Crystal & Space group & System & Theory & Result & expt. \\
\hline
wurtzite AlSb & P63mc & +1.2% biaxial strain in the (11-20) plane & DFT-PBE & average volume per atom 31 Å³ per atom & unstrained AlSb (F-43m): volume = 28.86 Å³/atom (diffraction) \\
titanium aluminide (TiAl) & I41/amd, No. 141 & - & DFT-PBE & lattice parameter along the a axis 3.856 Å; unit-cell edge length c 8.826 Å; ρ 3.788 g/cc; average distance from each atom to its closest neighbor 2.727 Å & TiAl (P4/mmm): density = 3.9 g/cm³ \\